Calculated properties

## tetragonal thallium(I) fluoride (TlF) (P4/nmm), under an applied pressure of 1.5 GPa
rVV10 results
volume: 20.4 Å³/atom
expt.: TlF (P4/nmm) at ambient pressure: volume 21.91 Å³/atom (diffraction)

## orthorhombic Ni2LaPC (Cmcm)
r2SCAN results
volume: 14.1 Å³/atom